When a neutral copper interstitial defect in trigonal Sr2MgS3 in P-3m1 (periodic cell with 24 atoms) is calculated with PBEsol, the theoretical width of the largest electronic gap close to EF is 1.841 eV and the theoretical energy gap between occupied and unoccupied states is 0.000 eV.
We ran r²SCAN on a neutral sodium vacancy (7-fold site) in orthorhombic Na2PtTe2 in Cmc21 (periodic cell with 30 atoms) and found that its theoretical width of the largest electronic gap close to EF is 0.954 eV and its theoretical energy gap between occupied and unoccupied states is 0.000 eV.
When Br substituting for Cl in a sheet of CoO8Cl2 (1 in 6) is calculated with HSE12s, the theoretical width of the largest electronic gap close to EF is 5.553 eV, the theoretical energy gap between occupied and unoccupied states is 5.553 eV, the net spin magnetization integrated over the cell is 9 μ_B and the maximum atom-resolved spin moment is 2.793 μ_B.
When antimony substituting for phosphorus (site 2 of 3) in monoclinic SrP2 in P21/c (1-in-24 replacement) is calculated with DD-r2SCANH, the theoretical width of the largest electronic gap close to EF is 1.557 eV and the theoretical energy gap between occupied and unoccupied states is 1.557 eV. In experiments on undoped SrP2 (P21/c), the band gap is 1.3 eV (UV-vis spectroscopy).
We ran r²SCAN on monoclinic Mg2CdZn3S6 in Cm and found that its theoretical width of the largest electronic gap close to EF is 2.707 eV and its theoretical energy gap between occupied and unoccupied states is 2.707 eV.
When monoclinic Ga4PAs3 in Pm is calculated with HISS, the theoretical width of the largest electronic gap close to EF is 2.109 eV and the theoretical energy gap between occupied and unoccupied states is 2.109 eV. Experimentally, Ga4PAs3 (alloy, F-43m) has a band gap of 1.72 eV (film, photoluminescence).
When a neutral Sn vacancy (site 2 of 2) in Sn3Si5 in I-42m (40-atom cell) is calculated with LMBJ, the theoretical width of the largest electronic gap close to EF is 0.470 eV and the theoretical energy gap between occupied and unoccupied states is 0.000 eV.
When an ultrathin sheet of ZrTiSnS6 is calculated with vdW-DF3-opt1, the theoretical width of the largest electronic gap close to EF is 0.472 eV and the theoretical energy gap between occupied and unoccupied states is 0.472 eV.
When wolframite-type ScNbO4 in P2/c is calculated with HSE06, the theoretical width of the largest electronic gap close to EF is 5.156 eV and the theoretical energy gap between occupied and unoccupied states is 5.156 eV. As measured, it has a band gap of 4.8 eV (monoclinic wolframite-type, powder, UV-vis diffuse reflectance).
When neutral interstitial selenium in monoclinic BaAl4Se7 in Pc (periodic cell with 24 atoms) is calculated with DD-r2SCANH, the theoretical width of the largest electronic gap close to EF is 3.101 eV and the theoretical energy gap between occupied and unoccupied states is 3.101 eV.
When rhombohedral LaF2I in R-3m is calculated with HSE06+D3(BJ), the theoretical width of the largest electronic gap close to EF is 4.750 eV and the theoretical energy gap between occupied and unoccupied states is 4.750 eV.
We ran HSE06 on zinc substituting for gallium (next to 4 As) in rhombohedral GaAlAsSb in R3m (1-in-8 replacement) and found that its theoretical width of the largest electronic gap close to EF is 0.805 eV and its theoretical energy gap between occupied and unoccupied states is 0.000 eV.